Computed values

When ordered Mo0.25W0.75Te2 [Imm2] is calculated with rev-vdW-DF2, the longest Te–X distance (X = first-shell neighbor) is 2.737 angstrom. We ran DFT-PBE on a two-dimensional (2D) nanosheet of ScGe2SbS5 (uniaxial strain of +1% parallel to the shortest primitive vector) and found that its calculated electronic band gap is 0.89 eV. When Ge2CO2 [I-4m2] (biaxial ε∥ = -3%, (001) plane) is calculated with PBE+D3, the total energy per atom referenced to zero strain is 20.59 meV per atom and the mean in-plane stress (negative in compression) is -9.061 GPa. We ran PET-OMat-S (machine-learned potential) on bcc aluminium and found that its average volume per atom is 17.1 Å³ per atom. Measurements on Al (Fm-3m) find a volume of 16.60 Å³/atom (diffraction).